Computed values

When GeHfO8Sn2 (space group Pmmm) is calculated with r2SCAN meta-GGA (remark: without LO-TO splitting), the top optical phonon is 843 cm-1.
When AcBr2I (space group Cmcm) is calculated with DFT (PBEsol) (remark: without LO-TO splitting), the top optical phonon is 145 cm-1.
We ran MEAM (force field) on MoPt (space group Pmma) ((010) biaxial strain, ε = -0.8%) (remark: without LO-TO splitting) and found that its top optical phonon is 356 cm-1.
We ran DFT (PBEsol) on Al2As3Ga (space group I-4m2) ((110) biaxial strain, ε = +1.2%) (remark: without LO-TO splitting) and found that its top optical phonon is 380 cm-1.
We ran DFT (PBEsol) on AuCu2La (space group P4/mmm) (remark: without LO-TO splitting) and found that its top optical phonon is 152 cm-1.
When Ti5NbC3 (space group P31m) is calculated with DFT (PBEsol) (remark: without LO-TO splitting), the top optical phonon is 663 cm-1.
When Cu5Sn (space group R32) is calculated with DFT (PBEsol) (remark: without LO-TO splitting), the top optical phonon is 238 cm-1.
When CInTiW (space group P63mc) is calculated with HSE06 hybrid DFT (remark: without LO-TO splitting), the top optical phonon is 697 cm-1.
When eta-AuSn4 (space group Ccce) ((001) biaxial strain, ε = -0.8%) is calculated with MACE-MPA-0 (machine-learned potential) (remark: without LO-TO splitting), the top optical phonon is 124 cm-1.
When Y4Sb2S3 (space group P-3m1) is calculated with rVV10 (remark: without LO-TO splitting), the top optical phonon is 253 cm-1.
When AsBiOSr4 (space group I4mm) (constrained to the Sr4SbBiO lattice) is calculated with DFT (PBEsol) (remark: without LO-TO splitting), the top optical phonon is 295 cm-1.
We ran DFT (PBEsol) on O6Sc2Sr3 (space group I4/mmm) ((001) biaxial strain, ε = -2.4%) (remark: without LO-TO splitting) and found that its top optical phonon is 657 cm-1.
We ran MACE-MPA-0 (machine-learned potential) on CuAlO2 (space group Pna21) (remark: without LO-TO splitting) and found that its top optical phonon is 779 cm-1. When CuAlO2 (delafossite 3R, R-3m) is measured, the highest zone-centre phonon is 773 cm⁻¹ (powder, 300 K, Raman spectroscopy).
We ran MACE-MPA-0 (machine-learned potential) on Ba3MgO4 (space group Pmmm) (remark: without LO-TO splitting) and found that its top optical phonon is 436 cm-1.
We ran r2SCAN meta-GGA on Ca6S5Se (space group C2/m) (4 GPa) (remark: without LO-TO splitting) and found that its top optical phonon is 294 cm-1.
When AgRbBi2S4 (space group C2) is calculated with HSE06 hybrid DFT (remark: without LO-TO splitting), the top optical phonon is 318 cm-1.
When alpha′-CoFe (-3% (111) biaxial strain, out-of-plane dimension fixed) is calculated with r2SCAN meta-GGA (remark: without LO-TO splitting), the top optical phonon is 317 cm-1.
When PbS2Sn (space group P63mc) (constrained to the CdSnS2 lattice) is calculated with rVV10 (remark: without LO-TO splitting), the top optical phonon is 308 cm-1.
We ran PET-OMAD-S (machine-learned potential) on LaPt2As2 (space group I4/mmm) (remark: without LO-TO splitting) and found that its top optical phonon is 217 cm-1.
When Au2Cl6Ra (space group Immm) is calculated with DFT (PBEsol) (remark: without LO-TO splitting), the top optical phonon is 340 cm-1.
When ordered In2Sb0.5P0.5Bi (space group I-4) is calculated with vdW-DF3-opt2 (remark: without LO-TO splitting), the top optical phonon is 281 cm-1.
We ran r2SCAN meta-GGA on ordered Sn1.5Ge1.5Pb (space group R3m) (remark: without LO-TO splitting) and found that its top optical phonon is 239 cm-1.
When BaCu2SeTe3Ti (space group P1) is calculated with DFT (PBEsol) (remark: without LO-TO splitting), the top optical phonon is 307 cm-1.
We ran DFT (PBEsol) on N3TaV2 (space group P4/mmm) (remark: without LO-TO splitting) and found that its top optical phonon is 689 cm-1.
When AgBa2Sr (space group P4/mmm) is calculated with DFT (PBEsol) (remark: without LO-TO splitting), the top optical phonon is 90 cm-1.
When Ag5Ti (space group P-62m) is calculated with DFT (PBEsol) (remark: without LO-TO splitting), the top optical phonon is 209 cm-1.
We ran PET-MAD-S 1.6 (machine-learned potential) on Cu2RuTa (space group I4/mmm) (remark: without LO-TO splitting) and found that its top optical phonon is 236 cm-1.
When AlGaSeTe3Zn (space group P1) is calculated with SevenNet-l3i5 (machine-learned potential) (remark: without LO-TO splitting), the top optical phonon is 323 cm-1.
We ran PET-OMat-S (machine-learned potential) on Ti4Al3 (space group I4/mmm) (remark: without LO-TO splitting) and found that its top optical phonon is 285 cm-1.
We ran r2SCAN meta-GGA on strontium aluminate (space group C2) ((010) biaxial strain, ε = -1.5%) (remark: without LO-TO splitting) and found that its top optical phonon is 932 cm-1.
We ran r2SCAN meta-GGA on B3PSb2 (space group P3m1) (remark: without LO-TO splitting) and found that its top optical phonon is 748 cm-1.
When C3N6Y2 (space group C2/m) (+2.4% (001) biaxial strain, out-of-plane dimension fixed) is calculated with r2SCAN meta-GGA (remark: without LO-TO splitting), the top optical phonon is 2077 cm-1.